Computed values

Compound	Space group	Functional	Remark	Atomic volume [A^3/atom]	experimental value
ordered Hf0.5Zr2.5N2	#6	r2SCAN meta-GGA	-	14.4	-
NiCoSi4	#123	DFT (PBE)	-	13.0	-
scheelite-type silver pertechnetate	-	DFT (PBE)	-	14.6	volume 13.84 Å³/atom (100 K, diffraction)
SnGeSi	#12	MACE-MPA-0+D3(BJ) (machine-learned potential)	-	25.1	-
Pt2NiTe3	C2/m	MACE-MPA-0 (machine-learned potential)	-	23.0	-
ZrN	P63/mmc	DFT-LDA	-	11.5	ZrN (Fm-3m): volume 11.99 Å³/atom (diffraction)
MoAlB MAB phase	Cmcm	DFT-LDA	-	11.2	volume 11.61 Å³/atom (diffraction)
SnGe3Si8	Cm	DFT (PBE)	-	22.3	-
GeSi3C	Cm	SevenNet-l3i5 (machine-learned potential)	doubtful: it relaxed to a cell whose proportions differ from the given one's by over 8%	16.7	-
TiZrBa2O6	#123	rigid-ion Morse (force field)	-	13.8	-
Ge (germanium)	-	PET-OMat-S (machine-learned potential)	-	24.0	volume 22.63 Å³/atom (diffraction)
α-Zr	P63/mmc	DFT (PBEsol)	-	22.5	volume 23.28 Å³/atom (diffraction)
AlSc3Y2La2O12	#81	DFT (PBEsol)	-	12.0	-
Se (selenium)	#5	optB88-vdW	-	26.9	Se (P21/c): volume 29.81 Å³/atom (299 K, diffraction)
ordered Sn0.5Ge0.5O2	#65	DFT (PBEsol)	-	10.8	-
Ni3OsB4	#6	PET-OMat-S (machine-learned potential)	-	8.6	-